| crystal | symmetry | method | V/N [Å3/atom] | experiment |
|---|---|---|---|---|
| Zr2ON2 | C2/m, no. 12 | r2SCAN+rVV10 | 12.1 | - |
| Nb8Fe | I4/mmm, no. 139 | r2SCAN meta-GGA | 17.3 | - |
| KScP4O12 | C2/c, no. 15 | r2SCAN+rVV10 | 11.9 | - |
| Pb2Sb2Te4S | P-3m1 | r2SCAN+rVV10 | 31.6 | - |
| LiSbS | P4/nmm, no. 129 | r2SCAN+rVV10 | 22.7 | - |
| Heusler Co2HfGa | - | r2SCAN meta-GGA | 13.6 | - |
| Ti8C2N3 | C2/m | r2SCAN meta-GGA | 11.8 | - |
| sylvanite AgAuTe4 | - | r2SCAN+rVV10 | 28.4 | volume 27.81 Å³/atom (diffraction) |
| Cu(NH3)2(C2N3)2 | P21/c | r2SCAN+rVV10 | 10.8 | volume 11.93 Å³/atom (298 K, diffraction) |
| Ca2AlCrO5 | Ima2, no. 46 | r2SCAN+U | 11.8 | - |
| barium bismuth niobate (BaBi2Nb2O9) | Fmm2, no. 42 | HSE06 hybrid DFT | 14.5 | - |
| indium gallium zinc oxide (ZnInGaO4) | R3m, no. 160 | HSE06 hybrid DFT | 11.7 | - |
| MgZn2N2 | Ibca, no. 73 | r2SCAN meta-GGA | 11.7 | - |
| Hg3Pb4 | Cm, no. 8 | r2SCAN meta-GGA | 28.2 | - |
| Cu2HgSiTe3S | Cm, no. 8 | r2SCAN+rVV10 | 25.3 | - |
| Bi2SeS2 | R3m | r2SCAN+rVV10 | 27.1 | - |
| Na2MnO3 | C2/m, no. 12 | r2SCAN+U | 10.3 | - |
| SrTa4O11 | P6322, no. 182 | r2SCAN+rVV10 | 13.0 | volume 13.05 Å³/atom (295 K, diffraction) |
| YRe2SiC | Cmcm, no. 63 | r2SCAN meta-GGA | 15.5 | - |
| Sn3WO6 | C2/c | r2SCAN+rVV10 | 16.2 | - |
| cesium magnesium iodide (CsMgI3) | P63/mmc, no. 194 | r2SCAN+rVV10 | 40.2 | - |
| ordered Ge0.75Si0.25Te | R3m, no. 160 | r2SCAN+rVV10 | 26.7 | - |
| Zn2Ga2O5 | Cmcm, no. 63 | r2SCAN meta-GGA | 11.6 | - |
| BaSc2Se4 | Fd-3m, no. 227 | r2SCAN meta-GGA | 30.5 | - |
| Sr2ZnSi2O7 | P-421m | r2SCAN0 | 13.6 | - |
| Li2ZnSe2 | P3m1, no. 156 | r2SCAN meta-GGA | 19.1 | - |
| K2Hg3F8 | C2/m, no. 12 | r2SCAN meta-GGA | 19.3 | - |
| Sc4Se3S2 | C2/m, no. 12 | r2SCAN meta-GGA | 21.5 | - |
| antiperovskite Co3SnC | Pm-3m, no. 221 | OFR2 | 11.1 | - |
| RbSbTeO6 | Imma, no. 74 | r2SCAN meta-GGA | 14.7 | - |
| gallium niobate (GaNbO4) | C2/m, no. 12 | r2SCAN meta-GGA | 12.4 | GaNbO4 (C2): volume 12.59 Å³/atom (diffraction) |
| HoAgTe2 | P-421m, no. 113 | HSEsol | 28.2 | - |